Simulation summary

| compound | space group | system | functional | remark | maximum zone-center phonon frequency (no LO-TO splitting) [cm⁻¹] | experiment |
|---|---|---|---|---|---|---|
| Ag2ScBSe4 | I-4, No. 82 | - | PBEsol | without LO-TO splitting | 548 | - |
| FePt3 | I4/mmm, No. 139 | - | SevenNet-l3i5 (machine-learned potential) | without LO-TO splitting | 160 | - |
| InGa4P3As2 | I-4m2 | - | PET-MAD-S 1.6 (machine-learned potential) | without LO-TO splitting | 367 | - |
| magnesium diarsenate (Mg2As2O7) | C2/m, No. 12 | at 15 GPa | r2SCAN | without LO-TO splitting | 1100 | Mg2As2O7 (C2/m) at ambient pressure: highest zone-centre phonon = 1006 cm⁻¹ (powder, highest infrared absorption maximum) |
| MoIr5 | Cmmm, No. 65 | - | PET-OMat-S (machine-learned potential) | without LO-TO splitting | 227 | - |
| Ca2RhNiZn | Imm2 | - | r2SCAN | without LO-TO splitting | 213 | - |
| Ti3Pt2Al | P4/mmm, No. 123 | - | PBEsol | without LO-TO splitting | 324 | - |
| BaAl2Se2Te2 | Cccm | +1% uniaxial strain along [100] | PBEsol | without LO-TO splitting | 389 | - |
| V2Al | Cmcm, No. 63 | - | HSE06 | without LO-TO splitting | 389 | - |
| Al3As2Sb | P3m1, No. 156 | - | PET-OMat-S+D3(BJ) (machine-learned potential) | without LO-TO splitting | 370 | - |
| Ca4BiTe2Br | I4/mmm, No. 139 | at 2 GPa | r2SCAN | without LO-TO splitting | 194 | - |
| Ta4Nb3 | I4/mmm | - | r2SCAN | without LO-TO splitting | 197 | - |
| MgCd2PClI2 | Pm, No. 6 | - | MACE-MPA-0 (machine-learned potential) | without LO-TO splitting | 322 | - |
| HfIrSn | F-43m, No. 216 | - | vdW-DF2 | without LO-TO splitting | 134 | - |
| MgSc2Rh | P4mm, No. 99 | at 6 GPa | r2SCAN | without LO-TO splitting | 322 | - |
| CuHg2InTe4 | Cm | - | PBEsol | without LO-TO splitting | 170 | - |